First-principles data

ZrSc2As2Se2 in #47 was studied in PET-OMAD-S (machine-learned potential), where its bulk modulus B0 equals 86 GPa. α-potassium tetrahydridoborate in #216 (+2% uniaxial strain along [110], other dimensions held) was studied in GW (G0W0@PBE), where its calculated E_gap equals 9.48 eV. Cu in Fm-3m was studied in RPBE, where its V/N equals 12.4 A^3/atom. Measurements on it find a volume of 11.81 Å³/atom (diffraction). Within DFT-PBE, CdSrF4 in #123 is found to have a V/N of 15.3 A^3/atom. Within PBE0@PBE, InGa3PAs3 in Pm (-2.25% uniaxial strain along [010]) is found to have a calculated E_gap of 1.55 eV. Within SCAN, ZrHfSi2O8 in #38 is found to have an electron effective mass of 0.41 mₑ. AlGa3Sc4N8 in #156 was studied in DFT-PBEsol, where its ρ equals 4.333 g/cc, its average nearest-neighbour interatomic distance equals 1.989 Å, its unit-cell edge length a equals 3.317 Å, its c equals 21.23 Å and its average distance from the Sc site to its 4 nearest neighbors equals 2.056 Å. indium monoantimonide (InSb) was studied in DFT (r2SCAN), where its ΔE relative to the B1 phase equals -199.0 meV/atom. Within DFT-PBEsol, AgRbF3 in #221 (remark: without LO-TO splitting) is found to have a highest phonon wavenumber at q = 0 (without LO–TO splitting) of 436 1/cm. Measurements on AgRbF3 (tetragonal distorted perovskite, I4/mcm) find a highest zone-centre phonon of 477 cm⁻¹ (powder, 300 K, Raman). hafnium titanate (HfTiO4) in #14 (+2% uniaxial strain along [100]) was studied in DFT-PBEsol, where its elastic strain energy equals 2.545 meV/atom and its uniaxial stress σ (positive in tension) equals 3.609 GPa. α-tin(II) oxide in #129 (+1.5% biaxial strain in the (001) plane, other dimensions held) was studied in optB88-vdW (remark: doubtful: the pseudopotential, basis or grid may have caused an error; without LO-TO splitting), where its highest phonon wavenumber at q = 0 (without LO–TO splitting) equals 534 1/cm. RuMoRbAs2 in #119 (+1.6% uniaxial strain along [110]) was studied in AM05, where its electronic density of states near the Fermi level (within about 0.2 eV) equals 0.625 states/eV per atom. Within rev-vdW-DF2, LiP2VSe6 in #5 is found to have a ρ of 4.356 g/cc, an average nearest-neighbour interatomic distance of 2.313 Å, a unit-cell edge length a of 6.285 Å, a lattice parameter b of 10.92 Å, a c of 6.900 Å and a cell angle beta (conventional cell) of 107.1 °. Within DFT-PBEsol, zinc-blende germanium carbide in #216 (+2% biaxial strain in the (001) plane) is found to have an electron effective mass of 0.33 mₑ. WSeTe in P3m1 (-3.6% biaxial strain in the (0001) plane, other dimensions held) was studied in DFT (LDA), where its calculated minimum direct band gap equals 0.793 eV. TaCo3 in R-3m (+4.5% uniaxial strain along [0001]) was studied in DFT-PBEsol, where its calculated E_gap equals 0.00 eV.